Simulation summary

PBEsol run on Rh2FeMn (space group P4/mmm) finished: atomic volume = 13 Å³ per atom
PBEsol run on NbP (space group I41md), -0.5% biaxial strain in the (001) plane finished: atomic volume = 15 Å³ per atom
GW (G₀W₀@LDA) run on cubic perovskite potassium tantalum oxide, -1.2% isotropic strain within the (001) plane finished: calculated Eg (direct) = 4.350 eV; vs expt.: unstrained KTaO3 (Pm-3m): smallest direct gap 4.15 eV (295 K, spectroscopic ellipsometry)
PBE run on HfMg2GeO6 (space group R3) finished: elastic stiffness coefficient c33 = 223.5 GPa, elastic stiffness coefficient c44 = 68.92 GPa, ν (Hill average) = 0.271, longitudinal sound velocity vl (polycrystalline) = 6.511 km/s, transverse acoustic velocity vT in polycrystalline form = 3.647 km/s, Debye temperature from elastic wave velocities = 543.0 K
PET-OMat-S (machine-learned potential) run on W2AgPt (space group Pmm2) finished: compression modulus = 240 GPa
PBE run on NiAgIn (space group P63/mmc) finished: D(E) averaged from about 0.2 eV below to about 0.2 eV above EF = 0.530 states/eV per atom
PBEsol run on PbGeO2Te (space group I4mm) finished: atomic volume = 18 Å³ per atom
r2SCAN run on NbTiGe2 (space group Cmmm) finished: atomic volume = 16 Å³ per atom
PBE run on α-quartz silicon dioxide (remark: without LO-TO splitting) finished: highest phonon wavenumber at q = 0 (without LO–TO splitting) = 1138 1/cm; vs expt.: highest zone-centre phonon 1157 cm⁻¹ (1.5 K, infrared reflectivity fit)
r2SCAN run on alpha-diplatinum silicide, -1% isotropic strain within the (001) plane finished: atomic volume = 15 Å³ per atom; vs expt.: unstrained Pt2Si (I4/mmm): volume 15.49 Å³/atom (diffraction)
PET-MAD-S 1.6 (machine-learned potential) run on PbGeSi4N8 (space group R3m) finished: VRH shear modulus G = 184.7 GPa, VRH-averaged elastic modulus E = 439.1 GPa, elastic stiffness coefficient c11 = 519.5 GPa, elastic stiffness coefficient c12 = 126.2 GPa, elastic stiffness coefficient c13 = 80.43 GPa, elastic stiffness coefficient c33 = 505.4 GPa
PBEsol run on TaW2N3 (space group C2/m), at 7.5 GPa finished: D(E) averaged from about 0.4 eV below to about 0.4 eV above EF = 0.515 states/eV per atom
PBEsol run on ZrGeSi2O8 (space group C2) finished: calculated band-gap energy = 4.6 eV
r2SCAN run on WNbCN (space group Pmma), -3% isotropic strain within the (001) plane finished: atomic volume = 10 Å³ per atom
PBE+D3(BJ) run on In4TeSeS2 (space group P3m1), +1.5% isotropic strain within the (0001) plane finished: energy relative to the unstrained structure = 2.758 meV/atom, mean in-plane stress (negative in compression) = 0.984 GPa
vdW-DF2 run on Mo3ReS8 (space group Imm2), -2% biaxial strain in the (010) plane finished: D(E) averaged from about 0.4 eV below to about 0.4 eV above EF = 0.238 states/eV per atom
r2SCAN run on AuCu3-type Sn3Y (space group Pm-3m), in the unit cell of YIn3 finished: elastic stiffness coefficient c44 = 37.31 GPa, ν (Hill average) = 0.364, longitudinal sound velocity vl (polycrystalline) = 3.825 km/s, transverse acoustic velocity vT in polycrystalline form = 1.767 km/s, Debye temperature from elastic wave velocities = 203.8 K; vs expt.: unstrained Sn3Y (Pm-3m): Debye temperature 210 K (calorimetric)
r2SCAN run on Ni2PdMn (space group P4mm) finished: net magnetic moment μ = 1.4 μB/atom
HSE06@PBE run on ZrHf3S8 (space group Amm2) finished: calculated band-gap energy = 1.7 eV
LDA (VWN) run on SnHgSe2 (space group R-3m) finished: D(E) averaged from about 0.2 eV below to about 0.2 eV above EF = 0.410 states/eV per atom, avg. Fermi velocity vF = 6.552 10⁵ m/s
PBEsol run on Rb2CrTlF6 (space group Fm-3m) finished: theoretical density = 4.967 g cm⁻³, nearest-neighbor distance averaged over all atoms = 2.235 Å, cell parameter a = 8.979 Å, avg. NN distance at the Cr site (6 neighbors) = 1.913 Å
PBE run on GaAlSc2N4 (space group Pm) finished: atomic volume = 13 Å³ per atom
PET-OMat-S (machine-learned potential) run on C15 Laves phase V2Ta finished: atomic volume = 15 Å³ per atom; vs expt.: volume 15.29 Å³/atom (diffraction)
PBE run on InHfBaSi2 (space group Cmmm), in the unit cell of BaHfInGe2 finished: D(E) averaged from about 0.2 eV below to about 0.2 eV above EF = 0.411 states/eV per atom